Computed values

Pr2C2I in C2/c by HSE (remark: 4f levels left out) -> computed band gap Eg 0.00 eV
TmPt3Si2 in Imma by r²SCAN (remark: 4f moments left out; the magnetic order is undecided) -> largest atomic magnetic moment 0.09 Bohr magnetons, saturation magnetization 0.03 T, magnitude of the spin polarization at the Fermi level 13 %
Mg2Fe2ZrTi(PO4)6 in R3, no. 146 by r²SCAN+U -> largest atomic magnetic moment 4.02 Bohr magnetons, saturation magnetization 0.00 T, magnetic energy difference ΔE = E_other − EFM (lowest-energy other order) -16 meV per magnetic atom
Zr3Co4Ge4 in Immm, (001) surface by r²SCAN -> γ_surf 1.83 J m⁻²
aluminum bismuth phosphide (Al2BiP) in I-42d, no. 122, Li_Al defect by the study of a defect (r²SCAN+rVV10, against HSE06's band edges) -> E_f(defect) at EF = (EV + EC)/2 for the most favorable chemical potentials 1.52 eV
actinium aluminum oxide (AcAlO3) in Pm-3m, no. 221 by HSE -> E_f -3.41 eV per atom
calcium manganese oxide (Ca2Mn3O8) in C2/m, no. 12 by r²SCAN+U -> density ρ 4.13 g/cm³, formation energy with respect to competing phases -53 meV per atom
beryllium telluride (BeTe) in F-43m, no. 216 by HSE -> computed band gap Eg 2.67 eV; vs measured: band gap = 2.8 eV (indirect)
strontium ruthenium oxide (Sr2Ru3O8) in C2/m, no. 12 by HSE -> computed band gap Eg 1.90 eV
Ca2SiB2O7 in P-42_1m, no. 113 by r²SCAN -> magnetic moment 0.00 μB/atom
TiRuGa intermetallic in I4mm, no. 107, spin-restricted by r²SCAN -> E_f -0.57 eV per atom
monoclinic Cu2GeS3 in Cc, (001) surface by r²SCAN+rVV10 (remark: may be polar) -> γ_surf 0.56 J m⁻²
magnesium indium tin arsenide (MgIn2SnAs4) in I-42m, no. 121, Zn_i defect by the study of a defect (r²SCAN+rVV10, against HSE06's band edges) -> E_f(defect) at EF = (EV + EC)/2 for the most favorable chemical potentials 1.45 eV, interstitial E_f at EF = Eg/2 (elemental chemical potential) 0.92 eV
titanium tantalum molybdenum boride (Ti3Ta2MoB4) in Amm2, no. 38, O_i defect by r²SCAN -> binding energy (BE) of one additional O atom 3.42 eV, ΔV_rel(O_i) 5.8 Å^3, change in total magnetic moment of the cell on adding one O atom 0.00 Bohr magnetons
K6Si2O7 in P2_1/c, no. 14 by evGW0 from r²SCAN -> evGW0 direct band gap 7.07 eV
Sr2PtGa intermetallic in R3m, no. 160 by r²SCAN+rVV10 -> E_f -0.70 eV per atom
calcium ferrate(IV) (CaFeO3) in Pnma, no. 62 by r²SCAN -> density ρ 4.54 g/cm³, formation energy with respect to competing phases -27 meV per atom, cohesive energy (E_coh) 5.33 eV per atom, DOS(EF) 0.18 per eV per atom
Sc5AsSe5 in C2/m, no. 12 by r²SCAN+rVV10 -> computed band gap Eg 0.00 eV
lutetium zinc gallium oxide (LuZnGaO4) in C2/m, no. 12 by r²SCAN -> computed band gap Eg 2.77 eV
W2Si in I4/mcm by r²SCAN -> incompressibility 299 GPa
Fe3Co4Ga in P4/mmm by r²SCAN -> charge-current spin polarization Pj (majority spin positive) 98 %, smallest unscreened plasma frequency for any polarisation direction 5.54 eV, plasma frequency maximized over polarization directions 5.90 eV, resistivity scaling figure of merit ρ0 × λ 14.7 10⁻¹⁶ Ω m², resistivity–mean free path product along the most favorable axis 14.5 10⁻¹⁶ Ω m², highest ρλ among the transport axes 14.9 10⁻¹⁶ Ω m²
Ag16Ga15AlSe24S8 in P1, no. 1 by HSE -> volume per atom 24.2 Å^3/atom
Y3Ge6N11 in P4bm, no. 100 by r²SCAN+rVV10 -> volume per atom 13.2 Å^3/atom
cadmium indium sulfide (CdIn2S4) in I-4, no. 82 by r²SCAN+rVV10 -> volume per atom 25.5 Å^3/atom; vs measured: CdIn2S4 (Fd-3m): volume = 22.48 Å³/atom (diffraction)
strontium scandium oxide (Sr3Sc4O9) in R3, no. 146 by r²SCAN -> magnetic moment 0.00 μB/atom
NaUO3 in Pnma by r²SCAN+U -> volume per atom 14.1 Å^3/atom; vs measured: volume = 14.14 Å³/atom (diffraction)
4H-silicon carbide by r²SCAN+rVV10 -> density ρ 3.23 g/cm³, formation energy with respect to competing phases -323 meV per atom, cohesive energy (E_coh) 6.59 eV per atom; vs measured: density = 3.21 g/cm³ (4-layer polytype, ceramic, sintered, mixed 4H/6H, powder with 0.6 wt% O); SiC (β (cubic), F-43m): cohesive energy = 6.34 eV per atom
gadolinium molybdenum oxide (GdMo5O8) in P2_1/c, no. 14, neutral V_Mo defect by r²SCAN -> total magnetic moment difference (cell with one vacancy minus perfect cell) 1.1 Bohr magnetons
B2 CoBe, (100) surface by RPBE -> H adsorption energy (RPBE) -0.38 eV, adsorption energy of OH calculated with the RPBE functional -0.88 eV, ΔE(*H) − ΔE(*OH) (GGA-RPBE) 0.50 eV
hafnium tin oxide (Hf3SnO8) in P-1, no. 2 by r²SCAN -> volume per atom 11.6 Å^3/atom
Ag4P2S7 in C2/c by r²SCAN -> density ρ 4.28 g/cm³, formation energy with respect to competing phases -2 meV per atom, cohesive energy (E_coh) 3.24 eV per atom; vs measured: density = 4.36 g/cm³ (monoclinic, X-ray density, X-ray diffraction)
yttrium bismuth sulfide (Y3BiS6) in P2_1/m, no. 11 by r²SCAN+rVV10, without spin-orbit coupling, at 300 K -> electron density-of-states effective mass 0.92 m₀, m*_DOS,h 2.94 m₀